DFT results

Crystal, Symmetry, Case, Theory, Remark, Result, expt.
SrCoGeO₄, Cc, "double counting: following, kelvin: 600", "PBEsol+DMFT at 600 K, paramagnetic", -, "E_g (DMFT, paramagnetic) 3.3 eV; largest long-lived local moment along one axis in paramagnetic DMFT 2.9 μ_B; largest equal-time local moment along one axis in DMFT 2.88 μ_B", -
RbCrCl₄, P4/mmm, -, r²SCAN with spin-orbit coupling in second variation, -, orbital magnetic moment of the most magnetic atom (r2SCAN) -0.025 μ_B, -
Cs₂HgThI₆, Fm3̄m, -, HSEsol, -, computed bandgap energy 2.6 eV, -
Ba₂CaMgSn₂, P4̄m2, -, r2SCAN, -, magnetization M 0.0 μB per atom, -
Ba₃PdS₅, P6₃/mcm, -, r²SCAN+rVV10, -, mass density 5.11 g/cm3; E_compound − E_competing phases 147 meV per atom; cohesive energy per atom 4.56 eV/atom; density of states at the Fermi energy 0.25 per eV per atom, -
UO₂Cl₂, Pnma, -, PBE, -, heat of formation -2.4 eV/atom, formation enthalpy -1243.9 kJ/mol (298.15 K)
Ra₂AcNbO₆, C2/m, -, r2SCAN, -, mass density 8.30 g/cm3; E_compound − E_competing phases -1 meV per atom; cohesive energy per atom 6.18 eV/atom, -
ZnSiF₆, R3̄, -, PBE, -, heat of formation -2.8 eV/atom, -
SrBeF₄, I4₁/a, -, r²SCAN0, -, heat of formation -4.0 eV/atom, -
MgZnSi, F4̄3m, -, HSE06, -, heat of formation 0.0 eV/atom, -
Cs₂NaTlW₂O₈, P3̄m1, -, HSE06, -, heat of formation -2.0 eV/atom, -
Cs₄NiSn₄, C2/c, -, HSE06, -, computed bandgap energy 0.6 eV, -
NiMo₂O₆, P4₂/mnm, -, r²SCAN+U, -, mass density 5.83 g/cm3, -
BaLa₂S₄, Pm, -, r2SCAN, -, heat of formation -2.4 eV/atom, -
VTcF₆, C2/m, -, r²SCAN+U, -, heat of formation -2.5 eV/atom, -
CdCl2-type CoCl₂, -, -, r²SCAN+rVV10, -, bulk modulus (K) 28 GPa; shear modulus G 14 GPa; tensile modulus 37 GPa, bulk modulus 22.9 GPa
Al₁₇Mo₄S₃₂, P4̄2m, -, r2SCAN, the magnetic order is undecided, magnetization M 0.0 μB per atom, -
NiTeSe, P3m1, -, r²SCAN+rVV10, -, magnetization M 0.0 μB per atom, -
UGeAs, P4/nmm, -, r2SCAN, -, mass density 9.80 g/cm3; E_compound − E_competing phases 142 meV per atom; cohesive energy per atom 4.73 eV/atom; density of states at the Fermi energy 0.85 per eV per atom, -
TlCaI3, Cmcm, -, vdW-DF-cx, -, cell volume per atom 38 Å³/atom, -
U₂O₃, P3̄m1, -, r2SCAN, -, heat of formation -3.2 eV/atom, -
TlIO₃, R3m, -, G0W0@r²SCAN (with r²SCAN's spin-orbit coupling added), -, computed lowest direct G₀W₀ quasiparticle gap including SOC 4.15 eV; computed difference between the direct and fundamental band gaps (G0W0+SOC) 0.00 eV, -
CeMnGe, P4/nmm, -, PBE, -, maximum local magnetic moment 2.90 μ_B; magnetisation μ_0M 0.00 T; abs(P(E_F)) 0.0 %, "ordered moment 2.3 μB (for Mn, 295 K, neutron powder diffraction)"
CeRhCu, Pnma, -, r2SCAN, -, cell volume per atom 18 Å³/atom, -
AgSbCl, P3̄m1, -, r²SCAN+rVV10, -, bulk modulus 42 GPa, -
orthorhombic Sb₂Se₃, Pnma, -, r²SCAN+rVV10, -, mass density 5.74 g/cm3; E_compound − E_competing phases -51 meV per atom; cohesive energy per atom 3.03 eV/atom, "density 5.81 g/cm³ (300 K), cohesive energy 2.82 eV per atom (heats of formation)"
Hf₂Ir₆B, P4/mmm, -, r2SCAN, -, heat of formation -0.9 eV/atom, -
Rb₂K₄O₃, C2/m, -, HSE06, -, cell volume per atom 23 Å³/atom, -
Na₂ZrGe₂O₇, P1̄, -, r2SCAN, -, cell volume per atom 13 Å³/atom, -
KLuP2S6, Fdd2, -, r2SCAN, -, mass density 2.63 g/cm3; E_compound − E_competing phases 18 meV per atom; cohesive energy per atom 4.04 eV/atom, -
RbSrNb₂O₆, P4/mmm, -, r2SCAN, -, maximum hopping amplitude t_max of the frontier d bands 0.443 eV; spread in frontier d-orbital energies ε_d 0.09 eV; bandwidth W of the frontier d states 3.76 eV; electronic dimensionality from the connectivity of the dominant hopping integrals 3, -
Ca₂CoZr₂O₇, C2/c, -, r²SCAN+U, -, maximum local magnetic moment 2.47 μ_B; magnetisation μ_0M 0.00 T; energetic preference for ferromagnetism over the lowest-lying alternative ordering -9 meV per magnetic atom, -